Simulation summary

Compound & Space group & Theory & Result & expt. \\
\hline
ZnCo2O4 & Fd-3m & r2SCAN+rVV10 & volume 9.3 Å³/atom & - \\
KAg₂SbS₄ & I-42m, No. 121 & SCAN & lattice constant a 6.826 Å; lattice constant c 8.644 Å & a = 6.886, c = 8.438 Å (crystal structure determination) \\
SrMgSnSe₄ & Fdd2, No. 43 & r2SCAN+D4 & volume 28.8 Å³/atom & volume 28.47 Å³/atom (293 K, diffraction) \\
BiPS4 & Ibca & BEEF-vdW & formation energy -0.32 eV/atom & - \\